Calculated properties

| formula | symmetry | theory | optical dielectric constant calculated with r2SCAN | experiment |
|---|---|---|---|---|
| BiSe₃Si | R3̄ | DFT-r2SCAN | 9.64 | - |
| copper mercury iodide | I4̄2m | DFT-r2SCAN | 6.55 | - |
| Ag₄AsClO₄ | I4̄ | DFT-r2SCAN | 4.87 | - |
| B₂GaLiO₅ | P1̄ | DFT-r2SCAN | 2.97 | - |
| tetragonal BiKO₆Ti₂ | P4mm | DFT-r2SCAN | 6.58 | - |
| Li₂MgO₂ | P3̄m1 | DFT-r2SCAN | 2.88 | - |
| potassium sulphate | P6₃mc | DFT-r2SCAN | 2.17 | - |
| Ra2LuNbO6 | Fm-3m | DFT-r2SCAN | 4.58 | - |
| TiSiP2N6 | C2/c | DFT-r2SCAN | 7.11 | - |
| Ba5O3I4 | Imm2 | DFT-r2SCAN | 3.73 | - |
| Br₆Cs₂GaIn | Fm3̄m | DFT-r2SCAN | 8.01 | - |
| Be2(CO3)F2 | Pba2 | DFT-r2SCAN | 2.10 | - |
| CsCl-type RbI | Pm-3m | DFT-r2SCAN | 3.10 | RbI (NaCl structure, Fm-3m): electronic permittivity = 2.63 (square of refractive index) |
| Si3O4(OH)4 | C2 | DFT-r2SCAN | 2.22 | - |
| rhombohedral LAO | - | DFT-r2SCAN | 4.40 | electronic permittivity = 4.51 (perovskite, single crystal, FTIR reflectivity with factorized TO-LO fit) |
| CsAgCl2 | Cmcm | DFT-r2SCAN | 3.10 | - |